Calculated properties

rhombohedral Sc2SiTe (space group R3m, rhombohedral); HSE06; DOS near EF (about ±0.2 eV) 0.141 states/eV per atom
TiCoSi (space group P-62m), +2.4% uniaxial strain along [11-20]; r2SCAN (remark: without LO-TO splitting); maximum zone-center phonon frequency (no LO-TO splitting) 450 cm-1
hexagonal ScAg2Zn3 (space group P6/mmm, hexagonal); HSEsol; DOS near EF (about ±0.2 eV) 0.357 states/eV per atom
Cd4HgSSe4 (space group R3m), +1.6% biaxial strain in the (0001) plane; r2SCAN; lowest zone-centre optic mode frequency (negative when imaginary) 19.82 cm-1
rhombohedral B2NP (space group R3m, rhombohedral), +0.75% biaxial strain in the (0001) plane; GFN1-xTB (tight binding); strain energy per atom 1.487 meV atom⁻¹; half-trace of the in-plane stress tensor (compression negative) 3.515 GPa
monoclinic MgNb2S6 (space group C2/m, monoclinic); r2SCAN; formation energy from the elements -1.0 eV per atom
rhombohedral ordered Sn0.5Ge0.2Si0.3 (space group R3m, rhombohedral), at 1 GPa; PBEsol (remark: without LO-TO splitting); maximum zone-center phonon frequency (no LO-TO splitting) 363 cm-1
hexagonal NaBrF2 (space group P6_3/mmc, hexagonal), at 8 GPa; GW (G₀W₀@r²SCAN); theoretical Eg^dir 4.836 eV
tetragonal LaYV2O8 (space group I-4, tetragonal); HISS; theoretical E_gap 5.1 eV
MoSiGe (space group P3212); LDA; polycrystalline shear modulus in the Voigt-Reuss-Hill approximation 139.0 GPa; Young's modulus (Voigt–Reuss–Hill average) 340.1 GPa; largest normal-mode wavenumber at the simulation cell's Brillouin-zone center 361.3 cm-1; ν (Hill average) 0.224; isotropic aggregate VP 7.025 km s⁻¹; isotropic aggregate VS 4.192 km s⁻¹
cubic Sr2ScNbO6 (space group Fm-3m, cubic); BEEF-vdW; formation energy from the elements -3.2 eV per atom
tetragonal PdB (space group I4/mmm, tetragonal); HSE06; DOS near EF (about ±0.2 eV) 0.207 states/eV per atom; ⟨vF⟩ 5.453 10⁵ m/s
monoclinic In2SnBr2I2 (space group C2/m, monoclinic); SevenNet-l3i5 (machine-learned potential); polycrystalline shear modulus in the Voigt-Reuss-Hill approximation 3.71 GPa; Young's modulus (Voigt–Reuss–Hill average) 9.87 GPa; ν (Hill average) 0.331; isotropic aggregate VP 1.815 km s⁻¹; isotropic aggregate VS 0.912 km s⁻¹; Debye temperature from elastic constants 88.61 K
tetragonal AgNiSn (space group P4/nmm, tetragonal); PBEsol; formation energy from the elements -0.1 eV per atom
tetragonal Ca3GaN3 (space group P4/mmm, tetragonal); HSE06; lowest zone-centre optic mode frequency (negative when imaginary) 111.5 cm-1
orthorhombic TaVGe (space group Fmmm, orthorhombic); r2SCAN; formation energy from the elements -0.2 eV per atom
tetragonal Cd4SnS5 (space group I4/mmm, tetragonal); HISS; volume 21 A^3/atom
Ga2Sb2S3Te3 (space group R-3m); HSE06+D3(BJ); DOS near EF (about ±0.2 eV) 0.155 states/eV per atom
trigonal Al3PAsSb (space group P3m1, trigonal), +2.4% biaxial strain in the (11-20) plane, other dimensions held; WC; theoretical Eg^dir 0.295 eV
tetragonal ordered Eu5Mg0.5Cd0.5 (space group I4/mmm, tetragonal); MACE-MPA-0 (machine-learned potential); lowest zone-centre optic mode frequency (negative when imaginary) 30.88 cm-1
skippenite (Bi2Se2Te), +1.5% biaxial strain in the (0001) plane; r²SCAN+D3(BJ); theoretical Eg^dir 0.901 eV [experiment: unstrained Bi2Se2Te (alloy, R-3m): band gap 0.25 eV (ARPES at 10-80 K)]
MgYGaGe2 (space group P3m1); PBEsol; lowest zone-centre optic mode frequency (negative when imaginary) 95.29 cm-1; basal-plane ρe-ph at room temperature 39.36 micro-ohm cm; ρph(300 K) along c 48.91 micro-ohm cm; electron-phonon coupling strength λ 0.219; electron mean free path at room temperature 12.83 nm
cubic Fr2CsAgF6 (space group Fm-3m, cubic); WC; DOS near EF (about ±0.2 eV) 0.911 states/eV per atom
hexagonal FrZnI3 (space group P6_3/mmc, hexagonal); PET-MAD-S 1.6+D3(BJ) (machine-learned potential); bulk modulus 17 GPa